DFT results

When Be2Si2AsP3 (C2) is calculated with MACE-MPA-0+D3(BJ) (machine-learned potential), the atomic volume is 17 Å³ per atom.

We ran HISS+SOC on the cadmium metastannate(11$\bar{2}$0) surface (R3c) (slab thickness = 8.3 Å) and found that its electron affinity χ is 5.0 eV.

When N at the C position (next to 3 Nb and 3 Ta) in TaNb$_2$VC$_4$ (R$\bar{3}$m) (1 out of 16) is calculated with r2SCAN+SOC, the electronic DOS in a window of about ±0.4 eV centered on the Fermi energy is 0.386 states/eV per atom.

When Ru at the Nb position in 1T-niobium disulfide (P$\bar{3}$m1) (1 out of 9) is calculated with DFT-r2SCAN, the electronic DOS in a window of about ±0.4 eV centered on the Fermi energy is 0.391 states/eV per atom.

When Mn at the Cu position in CZTS (I$\bar{4}$2m) (Mn doping level: 25%) is calculated with DFT-PBEsol (remark: doubtful: the moment doesn't fit the electron count, so bands are partly filled on this k-mesh), the total spin magnetic moment of the cell is 4.3 μ_B and the maximum local spin moment is 3.704 μ_B.

When Tl$_3$SeF (P2$_1$/m) is calculated with DFT-PBEsol, the bulk elastic modulus is 17 GPa.

When ordered BeHg$_{0.5}$Zn$_{1.5}$S$_3$ (C2) is calculated with DFT-r2SCAN, the formation energy from the elements is -0.9 eV/atom.

We ran OFR2 on Te substituting for Cu in CuSiO3 (Pmma) (1 in 8) (remark: not the ground state) and found that its computed largest energy gap near the Fermi level is 0.597 eV and its computed electronic gap between occupied and empty levels is 0.000 eV. In the lab, undoped CuSiO3 (dehydrated dioptase, R-3) shows a band gap of 3.52 eV (powder, 300 K, UV-VIS reflectance).

We ran DFT-PBEsol on the PtRhSr$_4$(001) surface (C2/c) (slab thickness = 5.6 Å) and found that its computed bandgap is 0.0 eV.

When the Zn$_3$PtSc$_3$Si$_2$(10$\bar{1}$0) surface (P$\bar{6}$2m) (slab thickness = 11.3 Å) is calculated with r2SCAN+SOC, the work function φ is 3.3 eV.

We ran DFT-PBEsol on Ti substituting for Zr (next to 8 In, 1 Mg and 3 Zr) in MgZr5In6 (P-1) (1 in 10) and found that its electronic DOS in a window of about ±0.4 eV centered on the Fermi energy is 0.631 states/eV per atom.

When Eu at the Ca position in CuCaF$_5$ (P$\bar{1}$) (1 out of 4) is calculated with DFT-PBEsol (remark: not the ground state), the electronic DOS in a window of about ±0.4 eV centered on the Fermi energy is 0.381 states/eV per atom, the DOS spin polarization near E$_F$ is 52.38 % and the maximum local spin moment is 5.962 μ_B.

We ran DFT-PBEsol on Mg substituting for Ir in Nb3Ir (Pm-3n) (1 in 8) and found that its electronic DOS in a window of about ±0.4 eV centered on the Fermi energy is 0.802 states/eV per atom.

When AlIn$_2$PAs$_2$ (I$\bar{4}$m2) is calculated with DFT-HSE06, the computed largest energy gap near the Fermi level is 1.459 eV and the computed electronic gap between occupied and empty levels is 1.459 eV.

When Sr at the K position in Fe$_2$K$_2$Rb$_4$O$_5$ (Cm) (1 out of 4) is calculated with DFT-PBEsol, the unit-cell edge length a is 6.901 Å, the b-axis lattice constant is 11.33 Å, the c-axis length is 6.844 Å, the mean dopant-site bond length (CN = 4) is 2.407 Å and the volume change per atom is -1.145 %.

When In$_2$AgMnSe$_4$ (I$\bar{4}$2m) is calculated with HSE12s, the maximum local spin moment is 4.577 μ_B.

When Pb$_{11}$SnCu$_2$Ni$_6$ (Pm) is calculated with SOGGA, the computed bandgap is 0.0 eV.

We ran DFT-r2SCAN on ordered In$_{0.375}$Ga$_{0.625}$P$_{0.25}$Sb$_{0.75}$ (Pmm2) and found that its unit-cell edge length a is 4.314 Å, its b-axis lattice constant is 4.329 Å and its c-axis length is 24.62 Å.

When Cd substituting for Al (site 1 of 3) in AgAl5 (P4/mmm) (1 in 20) is calculated with DFT-HSE06 (remark: doubtful), the substitution energy is 0.7 eV.

When the AlCoIrTi(110) surface (P4mm) (slab thickness = 6.4 Å) is calculated with DFT-HSE06, the computed bandgap is 0.0 eV.

When Ni$_8$Ti$_{15}$La (Imm2) is calculated with DFT (LDA), the electronic DOS in a window of about ±0.4 eV centered on the Fermi energy is 1.524 states/eV per atom.

We ran SCAN on the In$_2$SbBi(110) surface (I$\bar{4}$2d) (slab thickness = 7.0 Å) and found that its electron affinity χ is 4.3 eV.

We ran DFT-r2SCAN on the (100) surface of PbZrO3 (P21/c) (13.9 Å film) and found that its surface energy is 0.5 J/m^2.

We ran DFT-r2SCAN on the (010) surface of SnGeSeTe (R3m) (4.2 Å film) and found that its electron affinity χ is 3.8 eV.